First-principles data

BEEF-vdW predicts that PtCu₂Al intermetallic (F4̄3m) has a formation energy of -0.44 eV/atom. PET-OMAD-S+D3(BJ) (machine-learned potential) predicts that MgZnHgO₃ (magnesium zinc mercury oxide) (P2/m) (-2% uniaxial deformation along [001]) has a volume of 11.4 Å³/atom. BLYP predicts that LiFeF₆ (lithium iron fluoride) (P312) has a magnetic moment of 0.38 μB/atom. DFT (PBEsol) gives RuGe2 (I4/mcm) an elastic constant C33 of 304.2 GPa, an elastic constant C44 of 79.79 GPa, a highest zone-centre vibration of the computed cell of 289.9 cm⁻¹, a Poisson's ratio (Hill average) of 0.294, a longitudinal speed of sound in a polycrystal of 5.619 km/s and a transverse speed of sound in a polycrystal of 3.034 km/s. r2SCAN meta-GGA gives Y2PdGa (Amm2) a density of states within about 0.2 eV of the Fermi level of 0.746 states/eV per atom, a mean Fermi velocity of 3.073 10⁵ m/s, a Drude plasma energy (mean over directions) of 2.937 eV and a resistivity times mean free path, ρλ (mean over directions) of 21.22 10⁻¹⁶ Ω m². In experiments on unstrained PbCl2 (Pnma), the volume is 25.91 Å³/atom (diffraction). SevenNet-l3i5 (machine-learned potential) predicts that lead chloride (P2₁/m) (+0.5% (100) biaxial strain) has a volume of 31.0 Å³/atom. PET-OMat-S (machine-learned potential) predicts that Y₄InGaN₆ (yttrium indium gallium nitride) (P2/m) (remark: without LO-TO splitting) has a highest zone-center phonon of 564 cm-1. rev-vdW-DF2+SOC predicts that MnPtNi₂N (manganese platinum nickel nitride) (P4/mmm) has a density of states within about 0.4 eV of the Fermi level of 0.969 states/eV per atom, a largest spin moment on one atom of 2.879 μB and a largest orbital moment on one atom, in size of 0.049 μB. HSE06 hybrid DFT predicts that K₂HfRuO₆ (potassium hafnium ruthenium oxide) (Fm3̄m) has a spin polarisation near the Fermi level of 99.99 % and a largest spin moment on one atom of 1.300 μB. r2SCAN meta-GGA predicts that Cu5NiCo2 (I4/mmm) has a density of 9.004 g/cm³, a mean distance to the nearest neighbour of 2.524 Å, a lattice constant a of 5.060 Å, a lattice constant c of 7.122 Å, a mean distance from Ni to its 12 nearest neighbours of 2.526 Å and a mean distance from Cu to its 12 nearest neighbours of 2.526 Å. PET-MAD-S 1.6+D3(BJ) (machine-learned potential) predicts that NaIF6 (R-3) has a volume of 14.9 Å³/atom. DFT (PBEsol) gives chalcopyrite silver aluminum sulfide (I4̄2d) (at a pressure of 0.5 GPa) a static dielectric constant of 8.3. DFT-LDA gives BaLa intermetallic (P6̄m2) (remark: without LO-TO splitting) a highest zone-center phonon of 80 cm-1. r2SCAN meta-GGA gives LiCaRuGa₃ intermetallic (R3m) (-1.5% (0001) biaxial strain) (remark: without LO-TO splitting) a highest zone-center phonon of 338 cm-1. r2SCAN meta-GGA predicts that PbMoF₆ (lead molybdenum fluoride) (R3̄) (remark: doubtful: it relaxed to a cell whose proportions differ from the given one's by over 8%) has a volume of 16.8 Å³/atom. PBEsol+D3(BJ) predicts that BeZnO₂ (beryllium zinc oxide) (I4̄2d) (remark: doubtful: it includes the strain energy of another functional's geometry) has a formation energy of -2.09 eV/atom.